{"formula": "AlGa5P2As4", "sg": "R3, #146", "case": "at p = 2 GPa", "xc": "PET-OMAD-S+D3(BJ) (machine-learned potential)", "volume [Å3/atom]": 20.7}
{"formula": "SrC2N2S2", "sg": "C2/c, #15", "case": "-3% (001) biaxial strain", "xc": "PET-OMAD-S (machine-learned potential)", "volume [Å3/atom]": 17.9, "expt.": "unstrained SrC2N2S2 (C2/c): volume = 19.12 Å³/atom (diffraction)"}
{"formula": "SnGe2SiO8", "sg": "C2, #5", "xc": "MACE-MPA-0 (machine-learned potential)", "volume [Å3/atom]": 16.9}
{"formula": "tetrataenite (FeNi)", "case": "under uniaxial strain of +1.6% in the [001] direction", "xc": "PBEsol", "volume [Å3/atom]": 10.8, "expt.": "unstrained FeNi (P4/mmm): volume = 11.49 Å³/atom (diffraction)"}
{"formula": "Fe2IrNi5 intermetallic", "sg": "I4/mmm, #139", "case": "at p = 4 GPa", "xc": "PBE", "volume [Å3/atom]": 11.5}
{"formula": "Li5CdAg6Sn4 intermetallic", "sg": "Fmm2, #42", "case": "under uniaxial strain of -2% in the [001] direction", "xc": "CHGNet 0.3.0 (machine-learned potential)", "volume [Å3/atom]": 18.8}
{"formula": "La2Ag3Cu3Al4 intermetallic", "sg": "Amm2, #38", "case": "under uniaxial strain of -1.6% in the [010] direction", "xc": "PET-OMAD-S (machine-learned potential)", "volume [Å3/atom]": 17.9}
{"formula": "CoFe intermetallic", "sg": "Pm-3m, #221", "case": "under uniaxial strain of -2% in the [111] direction", "xc": "EAM (force field)", "volume [Å3/atom]": 11.2, "expt.": "unstrained CoFe (Pm-3m): volume = 11.66 Å³/atom (diffraction)"}
{"formula": "NbMo intermetallic", "sg": "Cmmm, #65", "case": "-2% (001) biaxial strain", "xc": "LDA", "volume [Å3/atom]": 15.7}
{"formula": "NaFeTlO3", "sg": "Fddd", "xc": "PBE+U", "volume [Å3/atom]": 12.9}
{"formula": "titanium tungsten aluminum carbide Ti3W3Al2C4", "sg": "P-3m1, #164", "xc": "PBE", "volume [Å3/atom]": 12.4}
{"formula": "lithium silver copper phosphide Li4AgCuP2", "sg": "R3m, #160", "xc": "PBE", "volume [Å3/atom]": 13.3}
{"formula": "TaRu2Ag", "sg": "Fm-3m", "xc": "MACE-MPA-0 (machine-learned potential)", "volume [Å3/atom]": 15.7}
{"formula": "TaSi5C3Ge3", "sg": "Cm, #8", "xc": "PBEsol", "volume [Å3/atom]": 15.0}
{"formula": "praseodymium oxychloride", "sg": "P4/nmm, #129", "case": "+3% (001) biaxial strain", "xc": "SevenNet-0 (machine-learned potential)", "volume [Å3/atom]": 19.9, "expt.": "unstrained PrOCl (P4/nmm): volume = 18.63 Å³/atom (diffraction)"}
{"formula": "mercury antimonide HgSb3", "sg": "I4/mmm, #139", "xc": "PBE", "volume [Å3/atom]": 27.0}
{"formula": "indium gallium aluminum nitride In2GaAlN4", "sg": "P3m1, #156", "case": "P3m1 ordered phase, 20% dissimilar pairs", "xc": "PET-OMAD-S (machine-learned potential)", "volume [Å3/atom]": 13.2}
{"formula": "ZrTiO4", "sg": "P4/nbm", "xc": "MACE-MPA-0+D3(BJ) (machine-learned potential)", "volume [Å3/atom]": 10.7}
{"formula": "Heusler SnMnNi2", "xc": "PBE", "volume [Å3/atom]": 13.9, "expt.": "volume = 13.91 Å³/atom (diffraction)"}
{"formula": "CdLi2SiS4", "sg": "I-4, #82", "xc": "PBEsol+D3(BJ)", "volume [Å3/atom]": 19.8}
{"formula": "Pb3Hg2ZnTe6", "sg": "P3m1", "xc": "PBE", "volume [Å3/atom]": 40.3}
{"formula": "Heusler InNi2Ti", "xc": "LDA", "volume [Å3/atom]": 13.4}
{"formula": "gallium aluminum nitride GaAl2N3", "sg": "P3m1, #156", "xc": "SCAN", "volume [Å3/atom]": 10.7}
{"formula": "Ni3SnBi intermetallic", "sg": "P-6m2, #187", "xc": "LDA", "volume [Å3/atom]": 15.7}